{"formula": "MnCo3B4", "sg": "Pm", "xc": "r²SCAN", "E_form [eV atom⁻¹]": -0.28}
{"formula": "LaZrSbO6", "sg": "P312", "xc": "r2SCANh", "E_form [eV atom⁻¹]": -2.94}
{"formula": "NaCdSn", "sg": "Imm2", "xc": "r²SCAN", "E_form [eV atom⁻¹]": -0.22}
{"formula": "Ta5Ge2As", "sg": "I4/mcm", "xc": "r2SCAN+rVV10", "E_form [eV atom⁻¹]": -0.41}
{"formula": "Tb2Al3Ge4", "sg": "Cmce", "xc": "r²SCAN", "E_form [eV atom⁻¹]": -0.48}
{"formula": "EuLu2O4", "sg": "Pnma", "xc": "r²SCAN", "E_form [eV atom⁻¹]": -3.62}
{"formula": "ThFe4Co", "sg": "P-6m2", "xc": "r²SCAN", "E_form [eV atom⁻¹]": -0.03}
{"formula": "Cd3Se2S", "sg": "Cc", "xc": "r2SCAN+rVV10", "E_form [eV atom⁻¹]": -0.74}
{"formula": "SbAsSe3", "sg": "Pnma", "xc": "HSE06+D3", "E_form [eV atom⁻¹]": -0.18}
{"formula": "orthorhombic Sb2Se3", "measured": "formation enthalpy = -127.9 kJ/mol (powder, 298.15 K, direct-synthesis block calorimetry)", "xc": "r2SCAN+rVV10", "E_form [eV atom⁻¹]": -0.29}
{"formula": "LiCu4FeO8", "sg": "F-43m", "xc": "r2SCAN+U", "E_form [eV atom⁻¹]": -0.96}
{"formula": "Cu5Ge2", "sg": "Cmcm", "xc": "r²SCAN", "E_form [eV atom⁻¹]": 0.07}